DFT results

crystal & space group & system & lab value & method & remark & result \\
\hline
N2S6V & R3 & - & - & rev-vdW-DF2 & - & formation energy 0.02 eV/atom \\
MgCu2SiSSe3 & Cm & +1.6% biaxial strain in the (001) plane & - & PET-MAD-S 1.6 (machine-learned potential) & - & V/N 21.3 Å³ per atom \\
AgFLaSb & P4/nmm & - & - & HSE06 & - & V/N 21.4 Å³ per atom \\
intermetallic Zr2TiZn3 & P4/mmm & - & - & PBEsol & without LO-TO splitting & highest Γ-point phonon frequency 234 cm^-1 \\
intermetallic CaAu2Al & P6_3/mmc & same cell size and shape as CaCu2Al & - & r²SCAN & - & nearest-neighbor distance averaged over all atoms 2.663 Å; average Au-site bond length (10 nearest neighbors) 2.856 Å \\
NbO6Si2 & P-31m & uniaxial [0001] strain of +1.5% & - & r²SCAN+rVV10 & - & density of states within about 0.2 eV of the Fermi energy 0.656 states/eV per atom \\
intermetallic Cr5W2 & I4/mmm & same cell size and shape as Nb5W2 & - & PBEsol & - & density of states within about 0.2 eV of the Fermi energy 1.042 states/eV per atom \\
G-phase Al12Mn & - & biaxial ε∥ = -0.75%, (001) plane & - & PBEsol+DMFT & - & largest long-lived d-shell local moment in the paramagnetic state 0.194 μ_B; largest unscreened (instantaneous) d-shell local moment 1.933 μ_B; effective mass enhancement 1.082 \\
intermetallic CrCu4 & P-1 & - & - & PET-OMat-S (machine-learned potential) & not the ground state & bulk elastic modulus 120 GPa \\
C12H24N2S2 & P-1 & at 3 GPa & - & r²SCAN+D3(BJ) & - & calculated Eg^dir 2.163 eV \\
ordered Y2Si0.5Ge0.5Se & Cmmm & - & - & r²SCAN & - & theoretical density 5.185 g/cm³; nearest-neighbor distance averaged over all atoms 2.898 Å; length of lattice vector a 8.239 Å; b-axis lattice constant 11.60 Å; lattice constant c 4.117 Å; average Se-site bond length (6 nearest neighbors) 2.908 Å \\
intermetallic Ti4W5 & P-3m1 & - & - & PET-OMAD-S (machine-learned potential) & - & V/N 15.6 Å³ per atom \\
LuGa3 & Pm-3m & - & volume = 18.11 Å³/atom (diffraction) & LDA & - & V/N 17.0 Å³ per atom \\
vanadium selenide (V2Se) & P4/nmm & uniaxial [001] strain of +1.6% & - & r²SCAN+D3(BJ) & - & length of lattice vector a 3.127 Å; lattice constant c 9.639 Å; theoretical density 6.373 g/cm³; nearest-neighbor distance averaged over all atoms 2.538 Å; shortest Se nearest-neighbour distance 2.505 Å; maximum distance from Se to its first-shell neighbors 2.630 Å \\
calcium copper antimonide (CaCu4Sb12) & Im-3 & - & - & PET-OMat-S (machine-learned potential) & without LO-TO splitting & highest Γ-point phonon frequency 165 cm^-1 \\
BeMg3N2O & P4/mmm & - & - & HSE06 & without LO-TO splitting & highest Γ-point phonon frequency 1323 cm^-1 \\